Task: estimate the HSE06 result for a substitutional P impurity at the S site (P_S) (next to 1 Ag, 1 Ga and 2 Zn) in AgZnGaS₃ [Cm, #8] (1 out of 18) (remark: doubtful: the k-mesh, or the interpolation on it, may be too coarse).
Answer: computed maximum bandgap in the neighbourhood of the Fermi energy 1.786 eV

Task: estimate the HSE06 result for C substituting for O (site 3 of 4) in TaVO5 [Pnma] (1 in 20).
Answer: computed maximum bandgap in the neighbourhood of the Fermi energy 2.366 eV, computed E_LUMO − E_HOMO 2.366 eV and total spin moment ms of the cell 2 μ_B

Q: What does HSE06 give for a substitutional F impurity at the O site (F_O) in CaZrO₃ [R3̄, #148] (1 out of 18)?
A: The computed maximum bandgap in the neighbourhood of the Fermi energy is 5.406 eV and the computed E_LUMO − E_HOMO is 0.000 eV.

When BaTiO3 (tetragonal, P4mm) is measured, the band gap is 3.3 eV.
Q: What does r2SCAN+rVV10 give for BaTiO3 [C2/m]?
A: The computed maximum bandgap in the neighbourhood of the Fermi energy is 4.118 eV and the computed E_LUMO − E_HOMO is 4.118 eV.

In the lab, undoped Ag2MnSnS4 (monoclinic) shows a band gap of 2.0 eV.
Task: estimate the HSE06 result for a substitutional Pb impurity at the Sn site (Pb_Sn) in Ag₂MnSnS₄ [I4̄, #82] (1 out of 4).
Answer: computed maximum bandgap in the neighbourhood of the Fermi energy 1.424 eV, computed E_LUMO − E_HOMO 1.424 eV, total spin moment ms of the cell 0.000 μ_B and maximum site-projected spin moment 4.456 μ_B

Task: estimate the r2SCAN result for a neutral vacant Tl site (Va_Tl) in Tl₂HgSiSe₄ [I4̄2m, #121] (32 atoms/cell).
Answer: computed maximum bandgap in the neighbourhood of the Fermi energy 1.610 eV and computed E_LUMO − E_HOMO 0.000 eV

Q: What does DD-r2SCANH give for a substitutional P impurity at the S site (P_S) in Lu₂S₂Te [Immm, #71] (1 out of 10)?
A: The computed maximum bandgap in the neighbourhood of the Fermi energy is 1.518 eV, the computed E_LUMO − E_HOMO is 0.758 eV, the total spin moment ms of the cell is 1 μ_B and the maximum site-projected spin moment is 0.473 μ_B.

Q: What does r2SCAN give for a neutral vacant O site (Va_O) in TiMn₂O₆ [P3̄1m, #162] (27 atoms/cell) (remark: not the ground state)?
A: The computed maximum bandgap in the neighbourhood of the Fermi energy is 0.679 eV and the computed E_LUMO − E_HOMO is 0.679 eV.

Q: What does r2SCAN give for a substitutional Mg impurity at the In site (Mg_In) (site 1 of 3) in Sc₂In₃GaN₆ [P3m1, #156] (1 out of 9)?
A: The computed maximum bandgap in the neighbourhood of the Fermi energy is 2.120 eV and the computed E_LUMO − E_HOMO is 0.000 eV.

Q: What does HISS give for a neutral vacant Te site (Va_Te) (site 2 of 5) in Cd₅ZnSTe₅ [Pmm2, #25] (24 atoms/cell)?
A: The computed maximum bandgap in the neighbourhood of the Fermi energy is 1.590 eV and the computed E_LUMO − E_HOMO is 1.590 eV.

Q: What does LDA give for a substitutional C impurity at the N site (C_N) (6-fold site) in ZnHfN₂ [P3m1, #156] (1 out of 18) (remark: doubtful: the moment doesn't fit the electron count, so bands are partly filled on this k-mesh)?
A: The computed maximum bandgap in the neighbourhood of the Fermi energy is 1.996 eV and the computed E_LUMO − E_HOMO is 0.000 eV.

In experiments on MgO2 (Pa-3), the optical gap is 4.41 eV (nanostructure, UV-Vis absorption).
Task: estimate the HSE06 result for Au substituting for Mg in MgO2 [Pa-3] (1 in 16).
Answer: computed maximum bandgap in the neighbourhood of the Fermi energy 2.393 eV, computed E_LUMO − E_HOMO 1.458 eV, total spin moment ms of the cell 1 μ_B and maximum site-projected spin moment 0.559 μ_B

Q: What does r2SCAN+D3(BJ)-ATM give for neutral antisite Mo on the Na sublattice (Mo_Na) in Na₂MoF₆ [P3̄1m, #162] (27 atoms/cell)?
A: The computed maximum bandgap in the neighbourhood of the Fermi energy is 1.938 eV and the computed E_LUMO − E_HOMO is 0.000 eV.

Measurements on Ba5Nb4O15 (P-3m1) find a band gap of 3.85 eV (layered perovskite).
Task: estimate the DD-RSH-CAM result for hexagonal perovskite Ba₅Nb₄O₁₅.
Answer: computed maximum bandgap in the neighbourhood of the Fermi energy 5.212 eV and computed E_LUMO − E_HOMO 5.212 eV

Q: What does HSE06 give for a neutral vacant Cl site (Va_Cl) in Fr₂SiCl₆ [Fm3̄m, #225] (36 atoms/cell)?
A: The computed maximum bandgap in the neighbourhood of the Fermi energy is 2.660 eV, the computed E_LUMO − E_HOMO is 1.693 eV, the total spin moment ms of the cell is 1 μ_B and the maximum site-projected spin moment is 0.271 μ_B.

When undoped TaNO (P21/c) is measured, the band gap is 2.4 eV (powder, diffuse reflectance).
Q: What does HSE06 give for a substitutional Hf impurity at the Ta site (Hf_Ta) in beta-TaNO (1 out of 8)?
A: The computed maximum bandgap in the neighbourhood of the Fermi energy is 2.829 eV and the computed E_LUMO − E_HOMO is 0.000 eV.

Task: estimate the HSE06 result for a neutral vacant Li site (Va_Li) (site 1 of 2) in Li₂AgInCl₆ [R3, #146] (30 atoms/cell).
Answer: computed maximum bandgap in the neighbourhood of the Fermi energy 3.117 eV, computed E_LUMO − E_HOMO 0.163 eV, total spin moment ms of the cell 1 μ_B and maximum site-projected spin moment 0.352 μ_B

Experiment gives undoped ZnS (phase not stated) a band gap of 3.8 eV (298 K).
Task: estimate the PBE0 result for a substitutional W impurity at the Zn site (W_Zn) (site 3 of 8) in ZnS [P3m1, #156] (1 out of 24).
Answer: computed maximum bandgap in the neighbourhood of the Fermi energy 1.972 eV and computed E_LUMO − E_HOMO 1.515 eV

Task: estimate the HSE06 result for a substitutional Li impurity at the Zn site (Li_Zn) (site 1 of 2) in Mg₃CdZn₂Te₆ [Cm, #8] (dopant: Li, 16.7%).
Answer: computed maximum bandgap in the neighbourhood of the Fermi energy 2.489 eV and computed E_LUMO − E_HOMO 0.000 eV

Q: What does HSE06 give for neutral antisite Al on the Ga sublattice (Al_Ga) in GaAlSSe₂ [Cc, #9] (30 atoms/cell)?
A: The computed maximum bandgap in the neighbourhood of the Fermi energy is 3.293 eV and the computed E_LUMO − E_HOMO is 3.293 eV.

Task: estimate the HSE06 result for a substitutional Bi impurity at the S site (Bi_S) in Cd₃STe₂ [P3m1, #156] (1 out of 4).
Answer: computed maximum bandgap in the neighbourhood of the Fermi energy 0.460 eV, computed E_LUMO − E_HOMO 0.460 eV, total spin moment ms of the cell 1 μ_B and maximum site-projected spin moment 0.311 μ_B

Task: estimate the evGW0@r2SCAN result for a substitutional Ag impurity at the Cu site (Ag_Cu) in Cu₂CdGeTe₄ [I4̄2m, #121] (1 out of 8) (remark: doubtful).
Answer: computed maximum bandgap in the neighbourhood of the Fermi energy 0.270 eV

As measured, undoped SrSnO3 (Pnma) has a band gap of 4.1 eV.
Q: What does HSE06 give for a substitutional Rh impurity at the Sn site (Rh_Sn) in SrSnO₃ [Imma, #74] (dopant: Rh, 12.5%) (remark: doubtful)?
A: The computed maximum bandgap in the neighbourhood of the Fermi energy is 1.804 eV.

Task: estimate the rSCAN result for neutral antisite Y on the Sc sublattice (Y_Sc) (site 2 of 2) in YSc₃Al₂N₆ [P2/m, #10] (24 atoms/cell).
Answer: computed maximum bandgap in the neighbourhood of the Fermi energy 0.674 eV and computed E_LUMO − E_HOMO 0.674 eV

Q: What does HSE06 give for a substitutional In impurity at the Pb site (In_Pb) (site 1 of 2) in Pb₃SnO₆ [R3̄, #148] (dopant: In, 8.33%)?
A: The computed maximum bandgap in the neighbourhood of the Fermi energy is 1.540 eV and the maximum site-projected spin moment is 0.099 μ_B.

Q: What does HSE06 give for CdZn5Te6 [R3]?
A: The computed maximum bandgap in the neighbourhood of the Fermi energy is 2.043 eV and the computed E_LUMO − E_HOMO is 2.043 eV.

Task: estimate the mBJ result for Sb substituting for Te in Ag2Al2Se3Te [C2] (1 in 4).
Answer: computed maximum bandgap in the neighbourhood of the Fermi energy 1.143 eV and computed E_LUMO − E_HOMO 0.728 eV

Q: What does HSE06+D3 give for NbSeI₃ [C2/c, #15]?
A: The computed maximum bandgap in the neighbourhood of the Fermi energy is 1.586 eV and the computed E_LUMO − E_HOMO is 1.586 eV.

Task: estimate the TASK result for a substitutional Cl impurity at the O site (Cl_O) in La₂OS₂ [Ibam, #72] (1 out of 6).
Answer: computed maximum bandgap in the neighbourhood of the Fermi energy 2.232 eV and computed E_LUMO − E_HOMO 0.000 eV

Task: estimate the r2SCAN+D4+SOC result for Ba3Sr3As4P2 [P-62m].
Answer: computed maximum bandgap in the neighbourhood of the Fermi energy 0.543 eV and computed E_LUMO − E_HOMO 0.543 eV

Q: What does DD-r2SCANH give for a substitutional Sb impurity at the S site (Sb_S) (next to 2 Ba, 3 K and 1 Th) in K₂BaThS₄ [P2/m, #10] (1 out of 16) (remark: doubtful)?
A: The computed maximum bandgap in the neighbourhood of the Fermi energy is 1.957 eV.

Task: estimate the HSE06+SOC result for Nb substituting for Ge in Fr2GeP2 [Ibam] (25% Nb).
Answer: computed maximum bandgap in the neighbourhood of the Fermi energy 0.846 eV, computed E_LUMO − E_HOMO 0.846 eV, total spin moment ms of the cell 0.998 μ_B, maximum site-projected spin moment 0.637 μ_B and largest absolute orbital contribution to an atom's magnetic moment 0.004 μ_B